Simulation summary

In2Ag2MgLa (space group P-3m1, #164), with the lattice vectors of SrMgAg2In2 by HISS → density of states within about 0.2 eV of the Fermi level 0.505 states/eV per atom
AlGa2N2Sb (space group Cm, #8) by r2SCAN → density of states within about 0.2 eV of the Fermi level 0.197 states/eV per atom
RuY2Si (space group P4/mmm, #123), with the lattice vectors of Y2RuAl by HSE06 → density of states within about 0.2 eV of the Fermi level 0.368 states/eV per atom, mean Fermi velocity 6.609 10⁵ m/s
Mg4LaCa (space group Imm2, #44), with the lattice vectors of CaLaIn4 by vdW-DF-C09 → density of states within about 0.2 eV of the Fermi level 1.099 states/eV per atom
Ba2IrO4 (space group I4/mmm), +3.6% shear strain between [100] and [001] by PBEsol → density of states within about 0.2 eV of the Fermi level 0.513 states/eV per atom, energy relative to the unstrained cell 2.610 meV/atom, shear stress 1.556 GPa
CoTaGe (space group P4/nmm, #129) by BEEF-vdW → density of states within about 0.2 eV of the Fermi level 0.438 states/eV per atom
Zr4BN3 (space group Pm-3m, #221) by LDA → density of states within about 0.2 eV of the Fermi level 0.309 states/eV per atom
In2SiS (space group R-3m, #166) by WC → density of states within about 0.2 eV of the Fermi level 0.425 states/eV per atom, mean Fermi velocity 7.774 10⁵ m/s
AlBa2Si (space group Amm2, #38) by HSE06 → density of states within about 0.2 eV of the Fermi level 0.502 states/eV per atom, mean Fermi velocity 3.737 10⁵ m/s
Au2MgZn (space group P4/mmm), on the lattice of Au2AgZn by HSE06 → density of states within about 0.2 eV of the Fermi level 0.212 states/eV per atom
Nb2CSe2 (space group R-3m, #166) by r2SCAN+D3(BJ)+SOC → density of states within about 0.2 eV of the Fermi level 0.210 states/eV per atom
NbCrN (space group P4/nmm), +2% uniaxial strain along [001], other dimensions held by HSE06 → density of states within about 0.2 eV of the Fermi level 0.297 states/eV per atom, energy relative to the unstrained cell 6.772 meV/atom, uniaxial stress, positive in tension 9.471 GPa
Al2NiAuTi2 (space group P-6m2, #187) by r2SCAN → density of states within about 0.2 eV of the Fermi level 0.875 states/eV per atom, Drude plasma energy (mean over directions) 4.399 eV, Drude plasma energy (in the basal plane) 2.716 eV, Drude plasma energy (along c) 6.580 eV, resistivity times mean free path, ρλ (mean over directions) 9.580 10⁻¹⁶ Ω m², resistivity times mean free path, ρλ (in the basal plane) 24.29 10⁻¹⁶ Ω m²
PtAu2Sc3 (space group P4/mmm, #123) by r2SCAN → density of states within about 0.2 eV of the Fermi level 0.600 states/eV per atom, Drude plasma energy (mean over directions) 5.522 eV, Drude plasma energy (in the basal plane) 6.078 eV, Drude plasma energy (along c) 4.194 eV, resistivity times mean free path, ρλ (mean over directions) 10.48 10⁻¹⁶ Ω m², resistivity times mean free path, ρλ (in the basal plane) 8.936 10⁻¹⁶ Ω m²
SnOsZr (space group P-62m, #189) by HSE06 → density of states within about 0.2 eV of the Fermi level 0.273 states/eV per atom
WFeSr2O6 (space group Fm-3m, #225) by LAK → density of states within about 0.2 eV of the Fermi level 0.169 states/eV per atom, spin polarisation near the Fermi level -100 %, largest spin moment on one atom 3.910 μB; vs experimental value: WFeSr2O6 (P21/c): ordered moment 3.86 μB (for Fe, 10 K, neutron powder diffraction)
VCsSe2 (space group C2/c, #15) by vdW-DF-cx → density of states within about 0.2 eV of the Fermi level 0.615 states/eV per atom, spin polarisation near the Fermi level -58.30 %, largest spin moment on one atom 0.567 μB
Al3CuRu2 (space group Cmmm, #65) by r2SCAN+SOC → density of states within about 0.2 eV of the Fermi level 0.298 states/eV per atom
CaTi2N3 (space group Immm) by HSE03 → density of states within about 0.2 eV of the Fermi level 0.328 states/eV per atom
ZnLa2Ca (space group P4/mmm, #123), (100) plane strained biaxially by +1.6%, remaining dimensions unchanged by r2SCAN+SOC → density of states within about 0.2 eV of the Fermi level 1.082 states/eV per atom, mean Fermi velocity 2.565 10⁵ m/s, energy relative to the unstrained cell 2.989 meV/atom, mean in-plane stress, positive in tension 0.847 GPa
ZnCo2Y (space group R3m, #160) by PBEsol → density of states within about 0.2 eV of the Fermi level 1.016 states/eV per atom, mean Fermi velocity 2.315 10⁵ m/s, spin polarisation near the Fermi level -36.91 %, shear modulus (Hill average) 47.17 GPa, Young's modulus (Hill average) 122.5 GPa, elastic constant C11 204.2 GPa
Nb2WTaC4 (space group Pmm2, #25) by HSE12s+SOC → density of states within about 0.2 eV of the Fermi level 0.486 states/eV per atom
MgPt6Zn (space group Fm-3m) by SG4 (remark: doubtful) → density of states within about 0.2 eV of the Fermi level 0.870 states/eV per atom
TaMo8 (space group I4/mmm), +2.25% shear strain between [001] and [100] by HSE12 → density of states within about 0.2 eV of the Fermi level 0.355 states/eV per atom, energy relative to the unstrained cell 2.421 meV/atom, shear stress 2.441 GPa